monoclinic Fe$_{3}$Ni$_{3}$C$_{2}$ (C2), -4.5% uniaxial strain parallel to [001]; GGA-PBEsol; net spin moment 0.78 μB per atom
monoclinic Mo$_{3}$Fe$_{3}$AlGe (Pm), ε$_{biax}$ = +1.6% in the (010) plane; SCAN; net spin moment 0.88 μB per atom
monoclinic Fe$_{3}$CoP$_{4}$O$_{16}$ (Pm); PBE+U; net spin moment 0.04 μB per atom
hexagonal AsVSe$_{4}$ (P$\bar{6}$m2), in the SbVSe$_{4}$ lattice; optB88-vdW; net spin moment 0.17 μB per atom
cubic Fe$_{3}$RhN (Pm$\bar{3}$m), ε$_{biax}$ = +1.6% in the (111) plane; WC; net spin moment 1.46 μB per atom; vs experiment: unstrained Fe3RhN (Pm-3m): net moment = 1.66 μB/atom (from the saturation magnetisation)
cubic MnS$_{2}$ (Fd$\bar{3}$m), FM ordering; r2SCAN+rVV10; net spin moment 0.99 μB per atom
monoclinic Na$_{6}$TiVO$_{7}$ (Pc); r2SCAN meta-GGA; net spin moment 0.07 μB per atom
La2FeAlO6 (R-3), -3% uniaxial strain along [0001]; GGA-PBE; net spin moment 0.48 μB per atom
tetragonal CrFeHgZn (P4mm); GGA-PBEsol (remark: not the ground state); net spin moment 1.39 μB per atom
PtNi5 (Pmmm), -3% uniaxial strain along [001]; DFT-LDA; net spin moment 0.58 μB per atom
Fe4Co3Ni (I4/mmm), -2.4% biaxial strain in the (100) plane; rVV10; net spin moment 2.06 μB per atom
ilmenite-type MnGeO3 (R-3); r2SCAN+rVV10; net spin moment 0.00 μB per atom
CoRuGeSi (Pm); GGA-PBEsol; net spin moment 0.13 μB per atom
hexagonal MoVS$_{4}$ (P$\bar{6}$m2); PBE+D3(BJ); net spin moment 0.13 μB per atom
trigonal CdMnTe$_{2}$ (P3m1); HSE03 (remark: not the ground state); net spin moment 1.25 μB per atom
hexagonal HfCrN$_{2}$ (P$\bar{6}$m2), in the HfTiN$_{2}$ lattice; GGA-PBEsol; net spin moment 0.45 μB per atom